We ran rev-vdW-DF2 on Ta2TiC3 in P-3m1 and found that its DOS within ~0.2 eV of E_F is 0.315 states/eV per atom.
When rhombohedral AlInPAs in R3m (shear strain of +6.75% between the [1-100] and [0001] directions) is calculated with DFT (PBEsol), the calculated band gap is 0.5 eV.
We ran r2SCAN meta-GGA on orthorhombic MgLi2 in Cmcm and found that its DOS within ~0.2 eV of E_F is 0.452 states/eV per atom.
We ran DFT (PBE) on Li3Sb in Fm-3m (+1.2% biaxial strain in the (111) plane) and found that its atomic volume is 18 Å³ per atom. In the lab, unstrained Li3Sb (Fm-3m) shows a volume of 17.75 Å³/atom (diffraction).
When cubic SnPdRhTi in F-43m (at a pressure of 15 GPa) is calculated with DFT (PBEsol), the DOS within ~0.2 eV of E_F is 0.825 states/eV per atom and the avg. Fermi velocity v_F is 2.585 10⁵ m/s.
We ran rev-vdW-DF2 on tetragonal Sc2YN3 in I4/mmm (+2.4% (001) biaxial strain) and found that its frequency of the lowest Γ-point optical mode (negative values denote imaginary frequencies) is 88.79 cm⁻¹.
We ran DFT (PBE) on tetragonal Ga2Zn in P4/mmm (using the CuGa2 cell parameters) and found that its DOS within ~0.2 eV of E_F is 0.281 states/eV per atom and its avg. Fermi velocity v_F is 12.69 10⁵ m/s.
We ran HSE06@PBE on rhombohedral PtCaSr3O6 in R-3c and found that its calculated band gap is 4.0 eV.
We ran r2SCAN meta-GGA on CdY2S4 thiospinel (remark: without LO-TO splitting) and found that its highest Γ-point phonon frequency is 335 cm⁻¹.
When hexagonal ScBe5 in P6/mmm (-1.5% (0001) biaxial strain) is calculated with r2SCAN meta-GGA, the DOS within ~0.2 eV of E_F is 0.261 states/eV per atom, the strain energy is 4.121 meV per atom and the average of the two in-plane principal stresses (tension taken as positive) is -4.168 GPa.
We ran vdW-DF on LiV2O4 in Fd-3m (started as Fd-3m) and found that its atomic volume is 11 Å³ per atom. In experiments on it, the volume is 10.00 Å³/atom (295 K, diffraction).
We ran DFT (PBEsol) on a freestanding sheet of InSe (uniaxial Δa/a_0 = +1%, with a the shortest lattice vector) and found that its cell length a is 4.043 Å, its unit-cell edge length b is 11.03 Å, its average nearest-neighbor distance is 2.649 Å, its separation of the outermost nuclei along the surface normal is 3.358 Å, its minimum first-shell distance around In is 2.649 Å and its distance from In to its farthest first-shell neighbor is 2.756 Å.